Computed values

PBE predicts that orthorhombic Na₂AuAs (Cmcm) has an E_form of -0.5 eV/atom.

r2SCAN predicts that orthorhombic BBO (Pbca) has a cell volume per atom of 14 Å^3/atom. When BaB2O4 (R3c) is measured, the volume is 13.66 Å³/atom (163 K, diffraction).

r2SCAN+rVV10 gives trigonal Ti₅Se₄S₂Cl₈ (P3) an E_form of -1.6 eV/atom.

r2SCAN+rVV10 gives tetragonal CsAgO (I4/mmm) a cell volume per atom of 26 Å^3/atom. In experiments on it, the volume is 26.96 Å³/atom (diffraction).